Calculated properties

According to MACE-MPA-0+D3(BJ) (machine-learned potential), WMoS₂Te₂ (P-6m2, hexagonal) has a bulk modulus of 44 GPa.
At the PBE+D3(BJ) level, LuNbSe₄ (P-6m2, hexagonal) shows a density of 6.934 g/cm³, a mean distance to the nearest neighbour of 2.695 Å, a lattice constant a of 3.528 Å, a lattice constant c of 12.97 Å and a mean distance from the Lu site to its 6 nearest neighbours of 2.769 Å.
According to r²SCAN, ordered Sc₀.₇₅In₀.₂₅N (I4/mmm, tetragonal) has a lowest optical phonon at the zone centre (negative if imaginary) of 175.9 cm⁻¹.
According to PET-OMat-S (machine-learned potential), Cd₅S₂Se₂Te (I-4m2, tetragonal) has a bulk modulus of 45 GPa.
According to GGA-PBEsol, VCoSi (F-43m, cubic) (-1% isotropic strain within the (001) plane) has a density of 6.016 g/cm³, a mean distance to the nearest neighbour of 2.313 Å, a shortest distance from Si to its first shell of neighbours of 2.313 Å, a longest distance from Si to its first shell of neighbours of 2.313 Å and a strain normal to the (001) plane of 0.836 %.
According to GGA-PBE, cubic perovskite BaTiO₃ (+1.6% isotropic strain within the (110) plane) has a volume of 13.3 Å³ per atom. Experiment gives unstrained BaTiO3 (Pm-3m) a volume of 13.61 Å³/atom (diffraction).
At the GGA-PBE level, NaBiSn₂O₆ (C2/m, monoclinic) shows an electron effective mass of 0.59 electron masses.
At the PET-OMat-S (machine-learned potential) level, W₂MoO₉ (Cmmm, orthorhombic) (remark: without LO-TO splitting) shows a highest zone-center phonon of 934 cm⁻¹.
According to PBE+D3(BJ), Al2S2Se (P-3m1) has a density of 2.976 g/cm³, a mean distance to the nearest neighbour of 2.267 Å, a lattice constant a of 3.646 Å, a lattice constant c of 9.549 Å and a mean distance from the Al site to its 4 nearest neighbours of 2.300 Å.
At the PET-OMat-S (machine-learned potential) level, HfVCN (R3m, rhombohedral) shows an elastic constant C44 of 145.8 GPa.
At the GGA-PBE level, InAlO₃ (R3c, rhombohedral) shows a lowest optical phonon at the zone centre (negative if imaginary) of 140.5 cm⁻¹, a mean electronic relative permittivity of 4.227, a long-wavelength refractive index (mean over directions) of 2.056 and a birefringence (extraordinary less ordinary index) of -0.066.
At the DFT-LDA level, CuPt-ordered Ga₀.₅Al₀.₅As (-0.75% axial strain in the [0001] direction) shows a lowest optical phonon at the zone centre (negative if imaginary) of 62.81 cm⁻¹.